DFT results

Task: estimate the GGA-PBEsol result for the (111) face of NTi3Tl (Pm-3m).
Answer: surface formation energy 2.0 J/m2

Q: What does r2SCAN+D4 with independent particles and HSE06's gap give for beta′-diarsenic tritelluride?
A: The polarization anisotropy of the absorption onset is 0.14 eV, the maximum theoretical power conversion efficiency (PCE) of a solar absorber layer 500 nm thick is 21.0 %, the electronic contribution to the relative permittivity at the independent-particle level is 37.38 and the absorption coefficient at 589 nm is 113.81 per μm.

Task: estimate the strained cells' levels (r2SCAN, without spin-orbit coupling) result for trisodium antimonide (Na3Sb) (P63/mmc).
Answer: electron DP constant 1.8 eV

Task: estimate the AMSET without the carriers' screening of phonons (r2SCAN's bands fitted to HSE06's, with spin-orbit coupling) result for OsSbTe (P21/c).
Answer: AMSET-calculated electron mobility μe at 600 K 8 cm2/V·s, n-type PF_max at 600 K calculated with AMSET 23.3 μW/(cm K²), AMSET thermopower at n = 10¹⁹ cm⁻³ and T = 600 K -529 μV K⁻¹, peak n-type ZT at 600 K with an assumed lattice thermal conductivity 0.86, electron mobility μe at 600 K along the second-highest-mobility axis (AMSET) 8 cm2/V·s and Fröhlich scattering rate for electrons in the pristine material at 600 K 97.1 per ps

Experiment gives ZnGa2Se4 (defect stannite, I-42m) a bulk modulus of 47 GPa (powder, 300 K, high-pressure X-ray diffraction).
Q: What does r²SCAN give for defect chalcopyrite zinc selenogallate?
A: The bulk modulus K is 44 GPa.

Task: estimate the r²SCAN result for the (012) surface of Hg8Pb3 (P-1).
Answer: workfunction 4.0 eV

Q: What does r2SCAN+rVV10 give for Ca2HfN2 (P-3m1)?
A: The magnetization M is 0.0 μ_B/atom.

In experiments on CuGaTe2 (I-42d), the thermal conductivity is 5.5 W/(m K) (polycrystal, 97% dense, 300 K, absolute steady-state method).
Q: What does Boltzmann equation in the hybrid HSE06 give for chalcopyrite copper gallium ditelluride (I-42d)?
A: The wave-like tunneling fraction of κL at room temperature from the Boltzmann transport equation with HSE06 is 1.00 %, the lattice thermal conductivity anisotropy ratio κ_max/κ_min at room temperature (BTE, HSE06) is 1.05, the smallest eigenvalue of κ_lat (HSE06, phonon BTE, T = 300 K) is 9.77 W/m·K, the average phonon linewidth-to-frequency ratio at room temperature from the Boltzmann transport equation with HSE06 is 1.10 %, the average κL at room temperature (HSE06, BTE) is 9.94 W/m·K and the average lattice thermal conductivity at room temperature for a grain size of 20 nm (HSE06) is 2.13 W/m·K.